Computed values

| crystal | space group | system | functional | remark | calculated band gap Eg [eV] | experimental value |
|---|---|---|---|---|---|---|
| Sr2Ca4SeTe5 | C2/m | +1% uniaxial strain along [010] | HSE12s | - | 2.34 | - |
| SnO2 | I4/m | - | HSE06 | - | 3.61 | SnO2 (tetragonal): band gap 3.6 eV (bulk value) |
| GaSe | Fm-3m | - | r2SCAN+D4 | - | 0.00 | GaSe (phase not stated): band gap 2.09 eV (298 K) |
| trigonal Cd2 Hg2 S1 Se3 | P3m1, #156 | - | MVS | - | 1.09 | - |
| rhombohedral C1 Cl2 Lu2 | R3̄m, #166 | - | HSE06+D3(BJ) | - | 1.72 | - |
| rhombohedral In1 Sc1 Se2 | R3m, #160 | - | vdW-DF | doubtful: the gap is so narrow that the bands may be crossed or inverted | 0.11 | - |
| trigonal Br6 Cr1 Cs2 Li1 | P3̄m1, #164 | 120° spin-spiral state | HSE06 | - | 3.15 | - |
| wurtzite ZnS | - | shear strain of +2.4% between the [11̄00] and [112̄0] directions | DD-r2SCANH | - | 3.75 | unstrained ZnS (P63mc): band gap 3.87 eV |
| monoclinic Ga3 Ir2 Mg2 | C2/m, #12 | - | TPSS | - | 0.00 | - |
| tetragonal Al4 Co2 Fe1 | I4/mmm, #139 | - | HSE06 | doubtful | 0.00 | - |
| BaMoSe3 | Pm-3m | - | HSE06 | - | 0.00 | - |
| roquesite (CuInS₂) | - | P = 3 GPa | EV93 | - | 0.66 | CuInS2 (chalcopyrite, I-42d) at ambient pressure: band gap 1.53 eV (300 K) |
| triclinic Ag2 O3 Se1 Si1 Sr1 | P1, #1 | - | HSE12 | - | 2.54 | - |
| monoclinic Bi2 S3 Te3 Y2 | Pm, #6 | - | optB88-vdW | - | 0.70 | - |
| rhombohedral I1 Na1 O2 Sr2 | R3̄m, #166 | fixed Sr₂AgO₂I cell | GW (G0W0@r2SCAN) | - | 3.34 | - |
| orthorhombic Al4 Ir1 Ni2 Rh1 | Pmm2, #25 | - | BLYP | - | 0.00 | - |
| monoclinic O6 Sr1 Ta2 | C2/m, #12 | biaxially strained by +1.5% in the (100) plane, cell otherwise fixed | PBE0 | - | 6.44 | unstrained O6 Sr1 Ta2 (orthorhombic, Pnma): band gap 4.4 eV |
| orthorhombic Cu2 In1 Mn6 | Immm, #71 | - | HSE06 | not the ground state; doubtful | 0.00 | - |
| hexagonal Au1 Ba1 Mg1 | P6̄2m, #189 | uniaxially strained by +3% along [112̄0] | r2SCAN | - | 0.00 | - |
| trigonal Pb5 S3 Sn1 Te3 | P3m1, #156 | uniaxially strained by +2.4% along [0001] | rev-vdW-DF2 | - | 0.37 | - |
| zinc-blende SiSn | - | - | LDA | - | 0.47 | - |
| tetragonal Co1 Ge1 La1 N1 | P4/nmm, #129 | - | PBEsol+DMFT | - | 0.00 | - |
| trigonal Mo2 O8 Zr1 | P3̄m1, #164 | uniaxially strained by +2% along [11̄00] | DD-RSH-CAM | - | 6.14 | - |
| Zr2FeSi2 | C2/m | -0.5% uniaxial strain along [001] | PBEsol | - | 0.00 | - |